Simulation summary

HSE06 hybrid DFT gives LuYBi₂O₆ (space group R3) a calculated bandgap energy of 4.2 eV.

r2SCAN meta-GGA predicts that LaZn₁₁ (space group I4₁/amd) has a formation energy per atom of -0.3 eV/atom. Experimentally, it has a formation enthalpy of -257 kJ/mol (give or take 0.024, at 298 K, by solution calorimetry in tin).